DyFe3B4O12 (R32): calculated and measured properties

### Lattice constant a
| source | value | notes |
|---|---|---|
| experiment | 9.543 Å | 293 K, diffraction structure refinement in R32 |
| PBE+U | 9.623 Å | calculated |

### Lattice constant c
| source | value | notes |
|---|---|---|
| experiment | 7.559 Å | 293 K, diffraction structure refinement in R32 |
| PBE+U | 7.655 Å | calculated |